[PBEsol] CaIrO3-type magnesium metagermanate, at 2 GPa: electron effective mass = 0.29 m_e
[HLE17] monoclinic Ag2AuGaF6 in C2/m: electron effective mass = 0.87 m_e
[PBEsol] orthorhombic Bi2O2Se (bismuth oxyselenide) in Immm, on the lattice of Bi2O2S: electron effective mass = 0.16 m_e [experiment: unstrained Bi2O2Se (tetragonal anti-ThCr2Si2 type, I4/mmm): electron mass = 0.17 m_e (single crystal, in the basal plane, Shubnikov-de Haas)]
[r2SCAN-L] Cu2ZnI4 in Fmm2: electron effective mass = 0.28 m_e
[v2-sregTM] K3AsS4 in I-43m: electron effective mass = 0.81 m_e
[PBEsol] triclinic Ga2In2Te5Se in P1: electron effective mass = 0.08 m_e
[vdW-DF-cx] rhombohedral Li2HCl in R-3m, +3% biaxial strain in the (0001) plane, other dimensions held: electron effective mass = 0.50 m_e
[rVV10] triclinic C8H14O4 in P1 (remark: doubtful: the cell may not be fully relaxed): electron effective mass = 6.53 m_e